{"formula": "tetragonal BeAg2F4", "sg": "#111", "xc": "r2SCAN", "volume [Å³/atom]": 16.8}
{"formula": "orthorhombic ReCr5B4", "sg": "#38", "xc": "r2SCAN", "density [g/cm³]": 8.83, "cohesive energy [eV/atom]": 5.26, "states at Fermi level [per eV per atom]": 0.654}
{"formula": "BaAg2S2", "sg": "P-3m1", "xc": "HSE06", "calculated least direct gap [eV]": 1.96}
{"formula": "monoclinic Bi2O5Te", "sg": "#4", "experimental value": "Bi2O5Te (Aem2): volume = 16.48 Å³/atom (diffraction)", "xc": "r2SCAN+D3", "volume [Å³/atom]": 15.7}
{"formula": "orthorhombic SnCs2As2", "sg": "#72", "xc": "r2SCAN", "formation energy [eV/atom]": -0.58}
{"formula": "tetragonal Pt2BiO4", "sg": "#88", "xc": "PBE", "density [g/cm³]": 11.96, "energy above competing phases [meV/atom]": -4, "cohesive energy [eV/atom]": 4.48, "states at Fermi level [per eV per atom]": 0.34}
{"formula": "cubic Ni2BaF6", "sg": "#225", "xc": "PBE", "net magnetic moment [μB/atom]": 0.00}
{"formula": "triclinic OsIrLi4O7", "sg": "#1", "xc": "r2SCAN", "volume [Å³/atom]": 9.9}
{"formula": "monoclinic U2Cs2O7", "sg": "#12", "xc": "r2SCAN+U", "net magnetic moment [μB/atom]": 0.00}
{"formula": "hexagonal Cu2Na2SeS", "sg": "#187", "xc": "r2SCAN", "formation energy [eV/atom]": -0.75}
{"formula": "LiCd2InSe4", "sg": "Cm", "xc": "HSEsol", "calculated band gap [eV]": 1.63}
{"formula": "tetragonal LuLiO2", "sg": "#141", "xc": "r2SCAN", "density [g/cm³]": 7.50, "energy above competing phases [meV/atom]": 7, "cohesive energy [eV/atom]": 6.07}
{"formula": "orthorhombic Au4Mg5Sc", "sg": "#31", "xc": "r2SCAN", "net magnetic moment [μB/atom]": 0.00}
{"formula": "triclinic WCuO4", "sg": "#2", "xc": "PBEsol", "net magnetic moment [μB/atom]": 0.00}
{"formula": "monoclinic CrMn2NaO6", "sg": "#15", "xc": "PBE+U", "density [g/cm³]": 3.63}
{"formula": "monoclinic YSbOSe2", "sg": "#12", "xc": "r2SCAN", "volume [Å³/atom]": 23.0}